Within DFT (LDA), HgSbO2I in P2_1/m is found to have a reciprocal of the direction-averaged inverse hole effective mass of 1.055 m₀.
ScHfRuNi in F-43m was studied in MACE-MPA-0 (machine-learned potential), where its G_VRH equals 57.34 GPa, its Hill Young's modulus EH equals 152.8 GPa, its C11 equals 225.9 GPa, its C12 equals 115.4 GPa, its C44 equals 58.76 GPa and its Poisson's ratio from the Hill-averaged bulk and shear moduli equals 0.333.
SnBi4S7 in P-3m1 was studied in hybrid DFT (HSE06), where its computed band gap equals 1.07 eV.
Within PET-OMat-S (machine-learned potential), Co3PdGeSi3 in R3 is found to have a bulk elastic modulus of 181 GPa.
Within DFT (PBEsol), LN-type zinc metatitanate is found to have a softest optical mode frequency at q = 0 (negative if unstable) of 122.4 1/cm, a direction-averaged lattice contribution to the thermal conductivity at room temperature of 4.756 W/(m K), a κL (⊥ c, 300 K) of 4.598 W/(m K), a phonon thermal conductivity along the c-axis at room temperature of 5.072 W/(m K) and an average κL at room temperature (isotopically pure) of 4.785 W/(m K).
MgCu2SnSeTe3 in Cm was studied in PET-MAD-S 1.6+D3(BJ) (machine-learned potential), where its formation energy equals -0.42 eV/atom.
Within PET-OMAD-S (machine-learned potential), Pb2SnS2Te in P-3m1 is found to have a G_VRH of 26.20 GPa, a Hill Young's modulus EH of 67.17 GPa, a C11 of 85.09 GPa, a C12 of 28.78 GPa, a C13 of 41.23 GPa and a C33 of 69.36 GPa.
Measurements on BaNbO3 (Pm-3m) find a volume of 13.18 Å³/atom (diffraction). Within hybrid DFT (HSE06), cubic perovskite BaNbO3 in Pm-3m is found to have an atomic volume of 13.6 Å^3/atom.
Within DFT (PBEsol), Rb2NaTa3O9 in P-3m1 is found to have a computed Eg^dir of 2.328 eV.
Mg4S5O3 in R3 was studied in DFT (LDA) (remark: doubtful), where its reciprocal of the direction-averaged inverse hole effective mass equals 2.795 m₀.
Within r2SCAN+D3(BJ)-ATM, Na2Li2SnO4 in C2/m is found to have a me* of 0.40 m₀.
KNaBa2Br6 in R3 (under biaxial strain of +0.75% in the (0001) plane) was studied in evGW@r2SCAN, where its computed band gap equals 7.55 eV.
Within DFT (LDA), Zn4SSeTe2 in P3m1 is found to have an atomic volume of 23.3 Å^3/atom.
Within hybrid DFT (HSE06), Mg3Zn3S2Te4 in P3m1 is found to have a computed Eg^dir of 1.481 eV and a reciprocal of the direction-averaged inverse hole effective mass of 0.365 m₀.
Within r2SCAN+D3(BJ), LiBiOSe in P4/nmm (under biaxial strain of -0.75% in the (001) plane) (remark: without LO-TO splitting) is found to have a highest Γ-point phonon frequency of 490 1/cm.
TiNbWAl in Cmm2 was studied in rSCAN, where its density of states within about 0.4 eV of the Fermi energy equals 0.537 states/eV per atom.